First-principles data

crystal	space group	case	experiment	method	result
Zn$_2$Nb	Fd$\bar{3}$m	-	-	DFT (r2SCAN)	density of states within about 0.2 eV of the Fermi energy 0.386 states/eV per atom; G$_H$ 97.77 GPa; Young's modulus E in the Hill approximation 242.7 GPa; C11 295.0 GPa; C12 86.82 GPa; C44 93.76 GPa
rosiaite-type PbSb$_2$O$_6$	-	at 3 GPa	PbSb2O6 (P-31m) at ambient pressure: volume = 14.49 Å³/atom (diffraction)	vdW-DF-cx	volume 15 Å3/atom